Computed values

GaB2N2Sb in Cm, at 8 GPa; rVV10; volume 15 Å³/atom
WMoSe₃Te in P3m1, trigonal; rev-vdW-DF2; volume 22 Å³/atom
rock-salt ScN in Fm3̄m, cubic; PET-OMat-S (machine-learned potential); volume 12 Å³/atom [experiment: volume 10.94 Å³/atom (diffraction)]
SnSi3 in P-4m2; GFN1-xTB (tight binding); volume 24 Å³/atom
LaCoAgSi₂ in I4̄m2, tetragonal; PET-OMat-S (machine-learned potential); volume 18 Å³/atom
Li2Pt7Pd7 in Cm, -1.6% biaxial strain in the (010) plane; GGA-PBE; volume 15 Å³/atom
1T-HfSe2 in P-3m1; PBE+D3(BJ); volume 24 Å³/atom
SnSi₆C₇ in R3m, rhombohedral, at 8 GPa; GFN1-xTB (tight binding); volume 11 Å³/atom
Sr2HfRuO6 in I4/m, +1.2% uniaxial strain along [110]; SevenNet-l3i5 (machine-learned potential); volume 13 Å³/atom
RuV₂NbO₈ in C2/m, monoclinic; GGA-PBE; volume 11 Å³/atom
SnCdO₂ in Cm, monoclinic; rVV10; volume 17 Å³/atom
VSi₂ in Fddd, orthorhombic; GGA-PBE; volume 13 Å³/atom [experiment: VSi2 (P6422): volume 12.82 Å³/atom (diffraction)]
Ca₂RuO₄ in Cmce, orthorhombic; GGA-PBEsol (remark: doubtful); volume 12 Å³/atom [experiment: Ca2RuO4 (Pbca): volume 12.69 Å³/atom (diffraction)]
W3Co2Ni in P-3m1; SevenNet-0 (machine-learned potential); volume 13 Å³/atom
CdZnSe₂ in P4̄m2, tetragonal; r²SCAN; volume 26 Å³/atom
TaNbO5 in Cm; r²SCAN; volume 14 Å³/atom
Pt₂GeSi in Pmc2₁, orthorhombic; MACE-MPA-0 (machine-learned potential); volume 16 Å³/atom
Mo3ReS7Se in P3m1, -1% biaxial strain in the (0001) plane; PBE+D3(BJ); volume 17 Å³/atom
elpasolite Cs₂NaBiF₆ in Fm3̄m, cubic; DFT-LDA; volume 18 Å³/atom [experiment: volume 19.40 Å³/atom (diffraction)]
B2 NiGa in Pm3̄m, cubic, (110)-plane biaxial strain: -2%; DFT-LDA; volume 11 Å³/atom [experiment: unstrained NiGa (Pm-3m): volume 12.09 Å³/atom (diffraction)]
BaZrAl₈ in C2/m, monoclinic; PET-OMat-S (machine-learned potential); volume 21 Å³/atom
W₂MoO₉ in P4/mmm, tetragonal, at 3 GPa; GGA-PBE; volume 14 Å³/atom
Li₂AgAl in F4̄3m, cubic; GGA-PBEsol; volume 15 Å³/atom [experiment: volume 16.00 Å³/atom (diffraction)]
Sc₂InGaAl₂N₆ in C2, monoclinic; PET-MAD-S 1.6+D3(BJ) (machine-learned potential); volume 10 Å³/atom